Computed values

When Sn2Co3S2 (R-3m, rhombohedral) is calculated with DFT-LDA, the magnetization M is 0.10 Bohr magnetons per atom. Experimentally, Sn2Co3S2 (R-3m) has a saturation moment per atom of 0.12 μB (shandite, single crystal, 5 K, VSM hysteresis loop with fit). When CsCl-type RuTi is calculated with GGA-PBEsol, the mass per unit volume is 8.749 g/cc, the average nearest-neighbor distance ⟨dNN⟩ is 2.638 Å, the lattice parameter a is 3.046 Å and the mean bond length between the Ti site and its 8 nearest neighbours is 2.638 Å. Measurements on it find a = 3.067 Å (B2). When ordered Si0.5Ge0.5 (Pm, monoclinic) is calculated with GGA-PBEsol, the shortest distance between silicon and a neighbouring atom is 2.355 Å. When Na2Sb4O11 (R-3c) (+1% biaxial strain in the (10-10) plane) is calculated with r²SCAN, the lattice parameter a is 6.209 Å, the c is 36.01 Å, the mass per unit volume is 5.821 g/cc, the average nearest-neighbor distance ⟨dNN⟩ is 2.037 Å, the min. Sb–1NN distance is 1.969 Å and the largest Sb–ligand distance in the first coordination shell is 2.046 Å. When Ni2FeMn (Pmmm, orthorhombic) is calculated with GGA-PBEsol, the magnetization M is 1.86 Bohr magnetons per atom. We ran AM05 on Pd (Cmcm) and found that its mean atomic volume is 15.2 A^3/atom. Experiment gives Pd (Fm-3m) a volume of 14.75 Å³/atom (diffraction). When PbF2 (Fm-3m, cubic) is calculated with DFT-LDA (remark: without LO-TO splitting), the maximum zone-center phonon frequency (no LO-TO splitting) is 261 cm^-1. Measurements on it find a highest zone-centre phonon of 257 cm⁻¹ (300 K, Raman scattering). When ordered Sn0.25Si0.25Ge0.5 (Pmm2, orthorhombic) (-1% (010) biaxial strain) is calculated with GFN1-xTB (tight binding), the mean atomic volume is 25.4 A^3/atom. When Bi2O2S (I4/mmm, tetragonal) is calculated with WC, the minimum optical phonon frequency ω_min at the Γ point (imaginary modes negative) is 61.54 cm^-1. When B6As5N (P31m, trigonal) (lattice fixed to that of B6P5N) is calculated with HSE06@PBE, the calculated electronic band gap is 1.32 eV. We ran PBE+D3(BJ) on Mo2WNbSe8 (Pmm2, orthorhombic) (+1.5% (010) biaxial strain) and found that its mean atomic volume is 20.4 A^3/atom. We ran MACE-MPA-0 (machine-learned potential) on VZrN2 (P4/mmm, tetragonal) (remark: not the ground state) and found that its minimum optical phonon frequency ω_min at the Γ point (imaginary modes negative) is 99.26 cm^-1. We ran PBE+U on Mn2ScCaO6 (Pmn21, orthorhombic) and found that its maximum site-projected spin moment is 3.630 μ_B. We ran HSE06@PBE on MgTe (Fm-3m, cubic) and found that its calculated lowest direct bandgap is 3.121 eV. In the lab, MgTe (F-43m) shows a band gap of 3.67 eV (2 K). We ran PBEsol0 on Al3PAs2 (Imm2, orthorhombic) (+2% axial strain along [100] at fixed cross-section) and found that its calculated electronic band gap is 2.76 eV. When C15 Fe2Y (Fd-3m, cubic) (-3% (111) biaxial strain) is calculated with GGA-PBE, the electronic density of states near the Fermi level (within about 0.2 eV) is 0.978 states/eV per atom, the spin polarisation near the Fermi level is -1.16 %, the maximum site-projected spin moment is 1.851 μ_B and the half-trace of the in-plane stress tensor (compression negative) is -6.088 GPa. Measurements on unstrained Fe2Y (MgCu2 type, Fd-3m) find an ordered moment of 1.77 μB (for Fe).